DFT results

formula & symmetry & system & method & atomic volume [Å³ per atom] & measured \\
\hline
hexagonal dilithium peroxide & - & (10$\bar{1}$0) biaxial strain, ε = -0.8% & PBEsol & 7.9 & unstrained LiO (P63/mmc): volume = 8.37 Å³/atom (diffraction) \\
dicobalt carbide & Pnnm & - & r2SCAN & 8.9 & volume = 9.38 Å³/atom (diffraction) \\